r2SCAN run on skutterudite IrSb3 finished: formation energy = -0.4 eV per atom [measured: formation enthalpy = -182 kJ/mol (powder, high-temperature direct synthesis calorimetry)]
MS2 run on thiospinel V2CuS4 finished: formation energy = -0.9 eV per atom
SCAN run on CrCl2 [Pnnm] finished: formation energy = -1.4 eV per atom [measured: formation enthalpy = -94.5 kcal/mol (orthorhombic, 298 K)]
r2SCAN run on NaCl-type AgF finished: formation energy = -1.1 eV per atom [measured: formation enthalpy = -48.5 kcal/mol, or -1.05 eV/atom (NaCl type, 298 K)]
r2SCAN run on NaBa2Cu3S5 [C2/m] finished: formation energy = -1.2 eV per atom
revPBE run on Ca5P3O12F [#176] finished: formation energy = -2.8 eV per atom [measured: formation enthalpy = -13744 kJ/mol for Ca10(PO4)6F2 (apatite, 298.15 K)]
r2SCAN0 run on ferberite (FeWO4) [P2/c] finished: formation energy = -2.2 eV per atom [measured: formation enthalpy = -1155 kJ/mol (298 K)]
BLYP run on Ti10SrBa9O30 [#75] (remark: it relaxed far from the starting structure) finished: formation energy = -3.2 eV per atom
BEEF-vdW run on double perovskite WCa3O6 finished: formation energy = -2.9 eV per atom [measured: formation enthalpy = -2930.5 kJ/mol (298 K)]
LAK run on mullite-type Mn2BiO5 finished: formation energy = -1.9 eV per atom
revPBE+D3 run on β-RuP4 finished: formation energy = -0.6 eV per atom
revPBE+D3 run on CuAl2O4 [Fd-3m] finished: formation energy = -2.2 eV per atom [measured: formation enthalpy = -2.701 eV/atom (powder, DSC of the reaction with CO)]
PET-OMATPES (a learned potential that was trained on r2SCAN), at its own relaxed structure and not DFT's run on CeS [Fm-3m] finished: formation energy = -2.3 eV per atom [measured: formation enthalpy = -2.381 eV/atom (298 K)]
PBEsol run on Fe2(SeO3)3 [P63/m] finished: formation energy = -0.9 eV per atom [measured: Fe2(SeO3)3 (phase not stated): formation enthalpy = -1706.2 kJ/mol (298 K)]
revPBE+D3 run on B2 RuTi [#221] finished: formation energy = -0.8 eV per atom [measured: formation enthalpy = -154 kJ/mol, or -0.7981 eV/atom (calorimetry)]
PBEsol run on YbIn3 [Pm-3m] finished: formation energy = -0.4 eV per atom
rVV10 run on rock-salt YS [#225] finished: formation energy = -2.1 eV per atom
MS2 run on orthorhombic CoHoO3 finished: formation energy = -2.6 eV per atom
revPBE+D3 run on tetragonal InTlSe2 [#140] finished: formation energy = -0.5 eV per atom
r2SCAN run on LaPt [Cmcm] finished: formation energy = -1.3 eV per atom [measured: formation enthalpy = -199 kJ/mol (298 K, high temperature calorimetry)]
r2SCAN+D3 run on ZnNa2Ge2S6 [#9] finished: formation energy = -0.9 eV per atom
vdW-DF2 run on cubic Laves phase Co2Zr finished: formation energy = -0.3 eV per atom [measured: formation enthalpy = -107 kJ/mol (298 K, direct synthesis calorimetry)]
r2SCAN-L run on SbTeI [#12] finished: formation energy = -0.3 eV per atom [measured: formation enthalpy = -55.9 kJ/mol (at 298 K, by electromotive force measurements)]
BEEF-vdW run on C15 Rh2Lu [#227] finished: formation energy = -0.7 eV per atom